Cd2ZnS3 [Imm2], at 3 GPa / HSE06@PBE / calculated VBM–CBM gap: 2.3 eV
Janus SnSSe [P3m1, No. 156] / r2SCAN / calculated VBM–CBM gap: 1.0 eV; vs experimental value: SnSSe (alloy, P-3m1): band gap = 1.59 eV (nanostructure, diffuse reflectance)
trigonal WMoS₃Se [P3m1, No. 156], at p = 2 GPa / PBE0@PBE / calculated VBM–CBM gap: 1.7 eV
Cu2ClI [P4mm] / PBE+D3(BJ) / calculated VBM–CBM gap: 1.0 eV
TiGe3O8 [Immm], on the lattice of TiSi3O8 / PBEsol / calculated VBM–CBM gap: 2.0 eV
monoclinic TaW₃Si₈ [C2/m, No. 12] / LDA / calculated VBM–CBM gap: 0.0 eV
ScGaN2 [P-4m2] / SCAN / calculated VBM–CBM gap: 2.2 eV
InAlO3 [R3c], +3% biaxial strain in the (0001) plane / PBE+D3 / calculated VBM–CBM gap: 1.9 eV
tetragonal MgGeO₃ [I4/mcm, No. 140], at p = 7.5 GPa / PBE / calculated VBM–CBM gap: 2.7 eV; vs experimental value: MgGeO3 (Pbca) at ambient pressure: optical gap = 5.68 eV (polycrystal, 295 K, diffuse reflectance)
rhombohedral B₆P [R3̄m, No. 166] / HSE06@PBE / calculated VBM–CBM gap: 3.2 eV; vs experimental value: band gap = 3.4 eV (rhombohedral, 298 K, indirect)
SnCd2Se3 [I4/mmm] / LDA / calculated VBM–CBM gap: 0.0 eV
MgZnO2 [P3m1], at 16 GPa / GW (G0W0 from PBE) / calculated VBM–CBM gap: 3.3 eV; vs experimental value: Mg0.5Zn0.5O (alloy): band gap = 4.5 eV (film, metastable solid solution)